Simulation summary

1. Na2O (Pn-3m): PBEsol atomic volume 21.0 Å³ per atom; vs lab value: Na2O (Fm-3m): volume = 14.25 Å³/atom (diffraction)